Simulation summary

1. TiCu<sub>2</sub> (space group P6/mmm): DFT-PBEsol K<sub>0</sub> 154 GPa
2. Ba<sub>2</sub>Bi<sub>2</sub>S<sub>5</sub> (space group C2/m): DFT-PBEsol K<sub>0</sub> 52 GPa
3. CuTlSe2 (space group I-42d): DFT-PBEsol K<sub>0</sub> 56 GPa
4. Ta<sub>2</sub>NbSn<sub>3</sub>Se<sub>6</sub> (space group P-62m): DFT-HSE06 K<sub>0</sub> 67 GPa
5. CaAlGaSe<sub>4</sub> (space group Ama2): DFT-PBEsol K<sub>0</sub> 38 GPa
6. AgNa<sub>2</sub>BiBr<sub>6</sub> (space group R3): PET-MAD-S 1.6 (machine-learned potential) K<sub>0</sub> 23 GPa
7. In<sub>2</sub>Al<sub>2</sub>SbAs<sub>3</sub> (space group Cm): DFT-PBEsol K<sub>0</sub> 59 GPa
8. CaIn<sub>2</sub>PbIBr<sub>5</sub> (space group P1): DFT-PBEsol K<sub>0</sub> 19 GPa
9. Y<sub>3</sub>SeP<sub>2</sub> (space group Immm): DFT-PBEsol K<sub>0</sub> 91 GPa
10. Ca<sub>4</sub>Ir<sub>3</sub>RhAg<sub>2</sub> (space group Cm): MACE-MPA-0 (machine-learned potential) K<sub>0</sub> 82 GPa
11. Al<sub>5</sub>P<sub>2</sub>As<sub>3</sub> (space group I-4m2): DFT-PBEsol K<sub>0</sub> 78 GPa
12. Ta<sub>3</sub>W<sub>2</sub>Mo (space group P3m1): PET-MAD-S 1.6 (machine-learned potential) K<sub>0</sub> 183 GPa
13. Hf2V2N3 (space group I4/mmm): MACE-MPA-0 (machine-learned potential) K<sub>0</sub> 207 GPa
14. NiCo<sub>5</sub> (space group P2/m): PET-OMat-S (machine-learned potential) K<sub>0</sub> 171 GPa
15. BaSr<sub>3</sub>Pt<sub>4</sub>Ni<sub>4</sub> (space group Pmm2): DFT-PBEsol K<sub>0</sub> 110 GPa
16. CaTlSbCl6 (space group P312): PET-OMAD-S (machine-learned potential) K<sub>0</sub> 16 GPa
17. Ir<sub>2</sub>Te (space group P6<sub>3</sub>/mmc): DFT-PBEsol K<sub>0</sub> 207 GPa
18. LiTlMoF<sub>6</sub> (space group P312): DFT-PBEsol K<sub>0</sub> 28 GPa
19. W5Pt (space group Cmmm): DFT-PBEsol K<sub>0</sub> 316 GPa
20. Mg2LaYPd2Si4 (space group C222): PET-OMAD-S (machine-learned potential) K<sub>0</sub> 99 GPa
21. AgHg<sub>2</sub>InSe<sub>4</sub> (space group I-42m): rev-vdW-DF2 K<sub>0</sub> 46 GPa
22. RhIr<sub>7</sub> (space group Fm-3m): GFN1-xTB (tight binding) K<sub>0</sub> 211 GPa
23. Sn2Si3Ge3 (space group Pm): DFT-PBEsol K<sub>0</sub> 67 GPa
24. elemental rhodium (Rh) (space group R-3m): PET-OMAD-S (machine-learned potential) K<sub>0</sub> 287 GPa [lab value: Rh (fcc, Fm-3m): bulk modulus 264 GPa (ultrasound)]
25. Nb<sub>3</sub>CN<sub>2</sub> (space group I4/mmm): PET-OMAD-S (machine-learned potential) K<sub>0</sub> 289 GPa
26. Ag<sub>2</sub>SnSe<sub>3</sub> (space group Imm2): rev-vdW-DF2 K<sub>0</sub> 44 GPa
27. MgCdZn<sub>2</sub>O<sub>4</sub> (space group Pmm2): DFT-PBEsol K<sub>0</sub> 126 GPa
28. Ta<sub>4</sub>CuAu<sub>2</sub> (space group Cmmm): PET-OMat-S (machine-learned potential) K<sub>0</sub> 192 GPa
29. TiTa2Al4 (space group I4/mmm): SevenNet-0 (machine-learned potential) K<sub>0</sub> 120 GPa
30. NbV<sub>2</sub>N (space group C2/m): DFT-PBEsol K<sub>0</sub> 237 GPa
31. KSc<sub>2</sub>FeO<sub>6</sub> (space group R-3): DFT-PBEsol K<sub>0</sub> 105 GPa
32. KBC (space group P63/mmc): PET-MAD-S 1.6 (machine-learned potential) K<sub>0</sub> 124 GPa